DFT results

crystal & symmetry & observed & functional & result \\
\hline
AgI & F-43m, no. 216 & band gap 2.8 eV (zincblende) & HSE06 hybrid DFT & calculated minimum vertical gap between the valence and conduction bands 2.50 eV; calculated band gap including spin-orbit coupling 2.23 eV \\
HgKAs & Cmcm, no. 63 & HgKAs (P63/mmc): volume 29.24 Å³/atom (diffraction) & r²SCAN+rVV10 & cell volume per atom 31.2 Å3/atom \\